When VN [P63/mmc] (-2% biaxial strain in the (0001) plane) is calculated with r2SCAN (remark: without LO-TO splitting), the highest Γ-point phonon frequency is 618 cm⁻¹.
We ran MACE-MPA-0 (machine-learned potential) on Pb4CGe3 [Amm2] (remark: without LO-TO splitting) and found that its highest Γ-point phonon frequency is 352 cm⁻¹.
When MgCdSn2O4 [Amm2] is calculated with MACE-MPA-0 (machine-learned potential) (remark: doubtful: it relaxed to a cell whose proportions differ from the given one's by over 8%; without LO-TO splitting), the highest Γ-point phonon frequency is 489 cm⁻¹.
When GeSi3 [R3m, rhombohedral] (+3% biaxial strain in the (0001) plane) is calculated with PBEsol (remark: without LO-TO splitting), the highest Γ-point phonon frequency is 471 cm⁻¹. In the lab, Si0.75Ge0.25 (diamond-type random alloy, Fd-3m) shows a highest zone-centre phonon of 502 cm⁻¹ (film, 300 K, Raman scattering).
When AlB3N3P [Pmm2, orthorhombic] is calculated with GFN1-xTB (tight binding) (remark: without LO-TO splitting), the highest Γ-point phonon frequency is 1194 cm⁻¹.
When orthorhombic tridymite (SiO2) [C2221] (-2% biaxial strain in the (001) plane) is calculated with PET-OMAD-S (machine-learned potential) (remark: without LO-TO splitting), the highest Γ-point phonon frequency is 1235 cm⁻¹. In the lab, unstrained SiO2 (P42/mnm) shows a highest zone-centre phonon of 966.2 cm⁻¹ (Raman).
We ran SCAN on 3C-SiC [F-43m] (-3% biaxial strain in the (001) plane, other dimensions held) (remark: without LO-TO splitting) and found that its highest Γ-point phonon frequency is 852 cm⁻¹. Experiment gives unstrained SiC (3C (zinc blende), F-43m) a highest zone-centre phonon of 797.5 cm⁻¹ (292 K, FTIR reflectance).
We ran rev-vdW-DF2 on SnSiC2 [P-6m2, hexagonal] (remark: without LO-TO splitting) and found that its highest Γ-point phonon frequency is 885 cm⁻¹.
We ran PBEsol on ZnHF [F-43m, cubic] (remark: doubtful; without LO-TO splitting) and found that its highest Γ-point phonon frequency is 703 cm⁻¹.
When GaInAsSb [Pmm2, orthorhombic] is calculated with LDA (remark: without LO-TO splitting), the highest Γ-point phonon frequency is 231 cm⁻¹.
When KBr [Fm-3m] (on the lattice of RbBr) is calculated with r2SCAN (remark: without LO-TO splitting), the highest Γ-point phonon frequency is 80 cm⁻¹. Measurements on KBr (Fm-3m) find a highest zone-centre phonon of 115 cm⁻¹ (film, far-infrared transmission).
When Ag2Al3 [P-3m1] is calculated with EAM (force field) (remark: without LO-TO splitting), the highest Γ-point phonon frequency is 258 cm⁻¹.